Computed values

WC run on La5 O9 Y1 (R3) finished: volume = 16 Å³ per atom
DFT (LDA) run on As2 Ga3 Sb1 (I-4m2) finished: volume = 24 Å³ per atom
rev-vdW-DF2 run on Re1 S4 W1 (P21/m) finished: volume = 18 Å³ per atom
DFT-PBEsol run on C4 Hf1 Ta3 (Pm-3m) finished: volume = 11 Å³ per atom
PW91 run on spinel CdGa2O4 (Fd-3m) finished: volume = 12 Å³ per atom
PBE+U run on Mn1 Ni1 O6 Sr3 (C2/c) finished: volume = 13 Å³ per atom
MACE-MPA-0 (machine-learned potential) run on α-HGaO2 (Pnma) finished: volume = 9 Å³ per atom; vs observed: volume 8.21 Å³/atom (303 K, diffraction)
PET-MAD-S 1.6 (machine-learned potential) run on Si4Ge3Sn (Cm), +2.4% uniaxial strain along [010] finished: volume = 23 Å³ per atom
PET-OMat-S (machine-learned potential) run on As1 Ga1 P1 Sb1 (Pmm2) finished: volume = 27 Å³ per atom
GFN1-xTB (tight binding) run on ordered WS1.25Se0.75 (Cm), ordering with Cm symmetry, 35% of pairs unlike finished: volume = 18 Å³ per atom
DFT (LDA) run on MnNiSSe (Pmc21), -0.5% uniaxial strain along [100] finished: volume = 16 Å³ per atom
DFT (r2SCAN) run on BaCaHfZrO6 (I-4), -1% biaxial strain in the (100) plane finished: volume = 14 Å³ per atom